{"compound": "alpha-Sn", "method": "GFN1-xTB (tight binding)", "Vickers hardness H_V from an empirical formula [GPa]": 2.704, "polycrystalline P-wave velocity [km/s]": 3.801, "isotropic aggregate V_S [km/s]": 1.769, "Debye characteristic temperature from elastic data [K]": 182.3, "expt.": "Debye temperature 210 K (gray); Sn (I41/amd): Vickers hardness 7.2 kgf/mm² (polycrystal, 99.8% Sn, cast), transverse speed of sound 1670 m/s, or 1.67 km/s (298 K, rolled); Sn (phase not stated): longitudinal speed of sound 3.32 km/s (bulk (plate) velocity)"}
{"compound": "Ga₄P₃N", "space_group": "P4̄3m, no. 215", "method": "LDA", "Vickers hardness H_V from an empirical formula [GPa]": 9.184, "polycrystalline P-wave velocity [km/s]": 6.347, "isotropic aggregate V_S [km/s]": 3.626, "Debye characteristic temperature from elastic data [K]": 463.7}
{"compound": "B3 AlSb", "method": "PET-OMat-S (machine-learned potential)", "Vickers hardness H_V from an empirical formula [GPa]": 4.214, "polycrystalline P-wave velocity [km/s]": 4.597, "isotropic aggregate V_S [km/s]": 2.613, "Debye characteristic temperature from elastic data [K]": 277.7, "expt.": "Knoop hardness 4 GPa, longitudinal speed of sound 4.85 km/s (298 K), transverse speed of sound 2.84 km/s, Debye temperature 292 K (referred to 0 K)"}
{"compound": "zinc-blende InSb", "space_group": "F4̄3m, no. 216", "method": "PBE+D3(BJ)", "Vickers hardness H_V from an empirical formula [GPa]": 3.033, "polycrystalline P-wave velocity [km/s]": 3.504, "isotropic aggregate V_S [km/s]": 1.882, "Debye characteristic temperature from elastic data [K]": 191.9, "expt.": "Knoop hardness 2.2 GPa, longitudinal speed of sound 3.8 km/s, transverse speed of sound 1.91 km/s (293 K), Debye temperature 203 K"}
{"compound": "B₄SbP₃", "space_group": "P4̄3m, no. 215", "method": "PET-OMAD-S (machine-learned potential)", "Vickers hardness H_V from an empirical formula [GPa]": 16.38, "polycrystalline P-wave velocity [km/s]": 8.293, "isotropic aggregate V_S [km/s]": 5.117, "Debye characteristic temperature from elastic data [K]": 716.1}
{"compound": "InB₃N₄", "space_group": "P4̄3m, no. 215", "method": "PET-OMat-S (machine-learned potential)", "Vickers hardness H_V from an empirical formula [GPa]": 18.09, "polycrystalline P-wave velocity [km/s]": 8.948, "isotropic aggregate V_S [km/s]": 4.815, "Debye characteristic temperature from elastic data [K]": 794.7}
{"compound": "zinc-blende GaAs", "space_group": "F-43m", "method": "GFN1-xTB (tight binding)", "Vickers hardness H_V from an empirical formula [GPa]": 4.507, "polycrystalline P-wave velocity [km/s]": 4.375, "isotropic aggregate V_S [km/s]": 2.446, "Debye characteristic temperature from elastic data [K]": 280.7, "expt.": "microindentation hardness 721 kgf/mm² (zinc blende, 20 g load, PMT-3 microhardness tester), longitudinal speed of sound 5.12 km/s, transverse speed of sound 3.35 km/s (300 K), Debye temperature 344 K (0 K)"}
{"compound": "zinc-blende GaSb", "space_group": "F-43m", "method": "PBE", "Vickers hardness H_V from an empirical formula [GPa]": 4.282, "polycrystalline P-wave velocity [km/s]": 3.935, "isotropic aggregate V_S [km/s]": 2.334, "Debye characteristic temperature from elastic data [K]": 246.2, "expt.": "Knoop hardness 4.41 GPa, longitudinal speed of sound 4.26 km/s (298 K), transverse speed of sound 2.52 km/s, Debye temperature 266 K (referred to 0 K)"}
{"compound": "InB₃P₄", "space_group": "P4̄3m, no. 215", "method": "PBE", "remark": "doubtful", "Vickers hardness H_V from an empirical formula [GPa]": 10.56, "polycrystalline P-wave velocity [km/s]": 7.499, "isotropic aggregate V_S [km/s]": 4.318, "Debye characteristic temperature from elastic data [K]": 578.8}
{"compound": "diamond-cubic Ge", "space_group": "Fd-3m", "method": "PBEsol", "Vickers hardness H_V from an empirical formula [GPa]": 7.261, "polycrystalline P-wave velocity [km/s]": 4.996, "isotropic aggregate V_S [km/s]": 3.015, "Debye characteristic temperature from elastic data [K]": 350.0, "expt.": "microindentation hardness 7.644 GPa, longitudinal speed of sound 5400 m/s (low frequency), transverse speed of sound 3.1 km/s (293 K), Debye temperature 366 K (calorimetric, low-temperature limit)"}
{"compound": "diamond cubic Si", "space_group": "Fd-3m", "method": "PET-OMAD-S (machine-learned potential)", "Vickers hardness H_V from an empirical formula [GPa]": 7.660, "polycrystalline P-wave velocity [km/s]": 8.177, "isotropic aggregate V_S [km/s]": 4.671, "Debye characteristic temperature from elastic data [K]": 568.7, "expt.": "Knoop hardness 1150 kgf/mm² (cubic, 298 K), longitudinal speed of sound 9 km/s (anisotropic), transverse speed of sound 5.344 km/s (cubic, 0 K), Debye temperature 625 K (diamond, mean value)"}
{"compound": "In₃GaSb₄", "space_group": "P4̄3m, no. 215", "method": "MACE-MPA-0+D3(BJ) (machine-learned potential)", "Vickers hardness H_V from an empirical formula [GPa]": 2.835, "polycrystalline P-wave velocity [km/s]": 3.578, "isotropic aggregate V_S [km/s]": 1.824, "Debye characteristic temperature from elastic data [K]": 189.4}